Calculated properties

According to DFT (PBE), fluorite-type cobalt disilicide in Fm$\bar{3}$m (remark: without LO-TO splitting) has a highest zone-center phonon frequency of 332 cm⁻¹.

According to revPBE, In2SSe2 in P-6m2 (remark: doubtful) has a density of states within about 0.2 eV of the Fermi level of 0.082 states/eV per atom.

At the DFT (PBEsol) level, PbSO3 in P21/m shows a volume of 14.5 Å³ per atom. Measurements on it find a volume of 14.77 Å³/atom (diffraction).

At the DFT-LDA level, B2 CdAu in Pm-3m shows a volume of 17.8 Å³ per atom. As measured, it has a volume of 18.30 Å³/atom (diffraction).

At the SevenNet-l3i5 (machine-learned potential) level, In3Li5O4 in C2/m (at 5 GPa) shows a volume of 12.1 Å³ per atom.

At the GW (G0W0 from PBE) level, alpha-gallium(III) nitride (ε$_{biax}$ = +1.5% in the (0001) plane, all other strains zero) shows a calculated band gap of 2.54 eV. Experimentally, unstrained GaN (wurtzite, P63mc) has a band gap of 3.42 eV (300 K).

At the rVV10 level, SnVTe$_4$ in P2/m (remark: not the ground state) shows a density of states within about 0.2 eV of the Fermi level of 0.791 states/eV per atom, a spin polarisation near the Fermi level of 30.03 % and a largest spin moment on one atom of 1.117 μB.

According to DFT (PBE), Ti3WSi4 in Pmmm has a density of states within about 0.2 eV of the Fermi level of 0.604 states/eV per atom.

According to DFT (PBE), RbCs$_2$Ge$_3$I$_9$ in P$\bar{3}$m1 has a volume of 42.9 Å³ per atom.

At the DFT (PBEsol) level, lead zirconium oxide in P4mm (under biaxial strain of -0.75% in the (001) plane) shows a strain normal to the (001) plane of 0.878 %.

At the optB86b-vdW level, ScCu2PS2 in I4/mmm (-1% uniaxial strain along [100]) shows a density of states within about 0.2 eV of the Fermi level of 0.731 states/eV per atom.

According to DFT-LDA, tin(II) sulfate in Pnma (at 9 GPa) has a volume of 11.4 Å³ per atom. Experiment gives SnSO4 (Pnma) at ambient pressure a volume of 13.87 Å³/atom (diffraction).

According to r²SCAN+D3(BJ), MoSeTe in P$\bar{6}$m2 (ε$_{biax}$ = -4.5% in the (0001) plane, all other strains zero) has a calculated smallest direct gap of 0.884 eV.

According to DFT-LDA, TiHfGeSi$_3$ in C2 (under +4.5% shear between [001] and [010]) has a density of states within about 0.2 eV of the Fermi level of 0.336 states/eV per atom, an energy relative to the unstrained cell of 7.319 meV/atom and a shear stress of 3.529 GPa.

At the PBE+D3(BJ) level, InGaSb2 in P3m1 (remark: doubtful) shows a shear modulus (Hill average) of 21.70 GPa, a Young's modulus (Hill average) of 55.92 GPa, an elastic constant C11 of 73.30 GPa, an elastic constant C12 of 32.88 GPa, an elastic constant C13 of 22.65 GPa and an elastic constant C33 of 93.67 GPa.

At the DFT (PBE) level, Cu$_3$Ni$_2$Co in Pmmm (-3% uniaxial strain parallel to [010]) shows a density of states within about 0.2 eV of the Fermi level of 0.804 states/eV per atom, a spin polarisation near the Fermi level of -57.63 %, a largest spin moment on one atom of 1.735 μB, an energy relative to the unstrained cell of 3.242 meV/atom and a uniaxial stress, positive in tension of -2.884 GPa.

According to PBE+D3(BJ), BiSb$_3$SeTe$_5$ in R3m (-3% uniaxial strain parallel to [1$\bar{1}$00]) (remark: doubtful: the gap is so narrow that the bands may be crossed or inverted) has a calculated band gap of 0.05 eV.

At the DFT (PBEsol) level, PbZrBa$_2$O$_6$ in P4/mmm (-1% uniaxial strain parallel to [001]) shows a lattice constant a of 4.241 Å, a lattice constant c of 8.336 Å, a density of 7.410 g/cm³, a mean distance to the nearest neighbour of 2.265 Å, a shortest distance from Zr to its first shell of neighbours of 2.039 Å and a longest distance from Zr to its first shell of neighbours of 2.121 Å.

According to rigid-ion Morse (force field), Ba2SnTiO6 in Fm-3m (+2% biaxial strain in the (001) plane) has an energy relative to the unstrained cell of 7.577 meV/atom and a mean in-plane stress, positive in tension of 4.382 GPa.

At the HSE06@PBE level, ZnMgBa$_4$As$_4$ in I222 (remark: doubtful: the step to a band edge, which was taken from another method's bands, may not hold here) shows a calculated band gap of 1.37 eV.

At the DFT (PBE) level, Cu$_2$NiAg in P4mm shows a mean Fermi velocity of 5.206 10⁵ m/s.

At the DFT (PBEsol) level, Zr$_2$LaNaO$_6$ in Pmma (Pmma configuration, 33% heteroatomic pairs) shows a formation energy of -3.31 eV per atom.

According to PET-OMat-S (machine-learned potential), Pt$_6$FeMn in P4/mmm has a lowest optical phonon at the zone centre (negative if imaginary) of 75.61 cm⁻¹.

At the MACE-MPA-0 (machine-learned potential) level, TlAuTe$_2$ in I$\bar{4}$m2 shows a lowest optical phonon at the zone centre (negative if imaginary) of 25.97 cm⁻¹.